Simulation summary

hybrid DFT (HSE06) run on tetragonal Mo₃In intermetallic (space group P4/mmm) finished: atomic volume = 16.9 Å³ per atom
hybrid DFT (HSE06) run on Ta3W2Ti (space group Cmm2) finished: atomic volume = 17.1 Å³ per atom
hybrid DFT (HSE06) run on tetragonal Fe₂P (diiron phosphide) (space group I4/mcm) (remark: doubtful) finished: atomic volume = 12.6 Å³ per atom [lab value: Fe2P (P-62m): volume = 10.77 Å³/atom (diffraction)]
HISS run on rhombohedral ScSbNi₂O₆ (space group R3) (remark: not the ground state) finished: atomic volume = 10.7 Å³ per atom